Simulation summary

Calculations on Ga4Al2P5Sb in P3m1 with r²SCAN+rVV10 (remark: doubtful: it includes the strain energy of another functional's geometry) yield a ΔEf of -0.43 eV atom⁻¹.

With r2SCAN, we obtain for PtIr2Si4 in R-3m (external pressure of 3 GPa) an average volume per atom of 15.2 Å³ per atom.

With r²SCAN+rVV10, we obtain for BeC2 in P42/mnm (remark: without LO-TO splitting) a maximum zone-center phonon frequency (no LO-TO splitting) of 1985 cm-1.

With r2SCAN, we obtain for NaAlSTe in I212121 a theoretical band gap of 3.19 eV.

Calculations on AgGa4AlSe8 in P-42m with r2SCAN yield an average electron effective mass of 0.18 m₀.

Calculations on CSi3 in P-6m2 (under biaxial strain of +2.25% in the (0001) plane, other dimensions fixed) with HSE06 yield an electronic density of states near the Fermi level (within about 0.2 eV) of 0.081 states/eV per atom, an E_strain of 12.90 meV/atom and an average in-plane stress (σxx + σyy)/2 (tensile > 0) of 5.906 GPa.

With PBEsol, we obtain for 2H-SiC in P63mc (+1.2% [1-100] uniaxial strain) a theoretical band gap of 2.12 eV. Experiment gives unstrained SiC (2H, P63mc) a band gap of 3.3 eV (298 K, indirect, approximate).

With SevenNet-0 (machine-learned potential), we obtain for YSn in Cmcm a lowest q = 0 optical phonon frequency ν_opt (minus sign if imaginary) of 40.67 cm-1.

Calculations on dhcp Pd with HSE06 yield an average volume per atom of 15.0 Å³ per atom. In experiments on Pd (Fm-3m), the volume is 14.71 Å³/atom (diffraction).

Calculations on InP in P42/mnm with PBEsol yield an average volume per atom of 26.8 Å³ per atom. Measurements on InP (F-43m) find a volume of 25.27 Å³/atom (diffraction).

Calculations on Sr2GaO3H in I4mm with LDA yield an orientationally averaged effective hole mass (harmonic average) of 1.302 m₀.

Calculations on K2TeBr4I2 in I4/m with r2SCAN yield an a-axis lattice constant of 7.635 Å, a unit-cell edge length c of 11.55 Å, a density of 3.843 g/cc, an avg. NN distance rNN of 2.948 Å, a minimum distance from Br to its nearest neighbors of 2.723 Å and a maximum first-shell bond length around bromine of 2.723 Å.

With HSE06, we obtain for Ga2AsSb in P3m1 (external pressure of 8 GPa) a theoretical direct gap Eg,dir of 0.375 eV. As measured, GaAs0.5Sb0.5 (alloy, F-43m) at ambient pressure has a band gap of 0.81 eV.

With PBEsol, we obtain for Ga2SiO5 in Pnnm an average electron effective mass of 0.36 m₀.

With PBEsol, we obtain for Zr5Al in Cmmm (lattice fixed to that of Zr5In) a lowest q = 0 optical phonon frequency ν_opt (minus sign if imaginary) of 87.98 cm-1.

Calculations on YHfZn4 in P4/mmm with r²SCAN+SOC yield an electronic density of states near the Fermi level (within about 0.2 eV) of 0.533 states/eV per atom.

Calculations on SrZrAg2Zn2 in P-3m1 with r²SCAN+SOC yield an electronic density of states near the Fermi level (within about 0.2 eV) of 0.651 states/eV per atom.

With AM05+SOC, we obtain for Rb2HgTe in Fm-3m (lattice fixed to that of K2HgTe) a theoretical band gap of 1.74 eV.

Calculations on Na3LiH4Te4 in P1 with PBEsol (remark: without LO-TO splitting) yield a maximum zone-center phonon frequency (no LO-TO splitting) of 2022 cm-1.

Calculations on HfZrPtS6 in P3m1 with LDA yield a lowest q = 0 optical phonon frequency ν_opt (minus sign if imaginary) of 33.16 cm-1.

With r2SCAN, we obtain for BaSrNi2Si2 in Imma an average volume per atom of 25.3 Å³ per atom.

With LMBJ, we obtain for YScO2S in P4mm an average electron effective mass of 0.83 m₀.

Calculations on Zn5Se3STe in Cm (biaxial ε∥ = +1%, (001) plane) with PBEsol yield a lowest q = 0 optical phonon frequency ν_opt (minus sign if imaginary) of 49.42 cm-1.

With PBEsol, we obtain for NbTa2C2 in R-3m a lowest q = 0 optical phonon frequency ν_opt (minus sign if imaginary) of 107.3 cm-1.